Simulation summary

At the PET-MAD-S 1.6 (machine-learned potential) level, trigonal SnGe2SeTe2 in P-3m1, trigonal (+1% (11-20) biaxial strain) shows a mean atomic volume of 27.3 Å³ per atom.
At the HSE06+D3(BJ) level, monoclinic SnPt2Se6 in C2/m, monoclinic ([010] axis strained uniaxially by +1%) shows a calculated minimum direct band gap of 1.507 eV.
At the PET-OMat-S (machine-learned potential) level, Ca2Zn2GeSn in P-6m2 shows a mean atomic volume of 23.4 Å³ per atom.
At the HLE17 level, tetragonal Mn2PbAl in P4/mmm, tetragonal (fixed Mn2GaAl cell) shows a N(E) within ~0.2 eV of EF of 0.550 states/eV per atom, a mean Fermi velocity ⟨vF⟩ of 4.401 10⁵ m/s, a spin polarisation in the vicinity of the Fermi level of -42.88 % and a largest local magnetic moment (spin contribution) of 2.976 μ_B.
According to HSE12, AlN in Fm-3m (-3% uniaxial strain along [110]) has a mean atomic volume of 7.9 Å³ per atom. Experiment gives unstrained AlN (P63mc) a volume of 10.43 Å³/atom (diffraction).
At the PET-OMAD-S (machine-learned potential) level, Sc2AuAg in Pmma (remark: without LO-TO splitting) shows an ω_max(Γ) of 216 cm^-1.
According to rVV10, monoclinic fluorosilane in P21/c, monoclinic has a ΔHf of -0.79 eV atom⁻¹.
At the SCAN level, orthorhombic LaAuZn2Si in Imm2, orthorhombic (remark: doubtful: it includes the strain energy of another functional's geometry) shows a ΔHf of -0.65 eV atom⁻¹.
According to r2SCAN meta-GGA, hexagonal Cu3Sn in P63/mmc, hexagonal (+2.4% (11-20) biaxial strain) has a lattice strain perpendicular to the (11-20) planes of -2.885 %.
At the r2SCAN+D3(BJ) level, monoclinic selenium in C2/c, monoclinic (external pressure of 2 GPa) shows an effective mass of electrons of 0.27 m₀.
At the DFT (PBEsol) level, trigonal PtAuPb2 in P-3m1, trigonal shows a mean atomic volume of 23.4 Å³ per atom.
According to DFT-LDA, rhombohedral V2WRe2 in R-3m, rhombohedral (remark: doubtful: it includes the strain energy of another functional's geometry) has a ΔHf of -0.21 eV atom⁻¹.
According to rev-vdW-DF2, Sb4Se2S3 in C2/c (remark: doubtful: two programs disagree under rev-vdW-DF2) has an effective mass of electrons of 0.62 m₀.
At the DFT-LDA level, cubic CsVN2 in Fd-3m, cubic shows an effective mass of electrons of 0.20 m₀.
According to r2SCAN+rVV10, trigonal Ge3S2Te4 in P3m1, trigonal (-1% (0001) biaxial strain) has a calculated band-gap energy of 0.00 eV.
According to r2SCAN meta-GGA, monoclinic MnOsSi2 in P21, monoclinic (external pressure of 6 GPa) has a net magnetization of 0.51 Bohr magnetons per atom.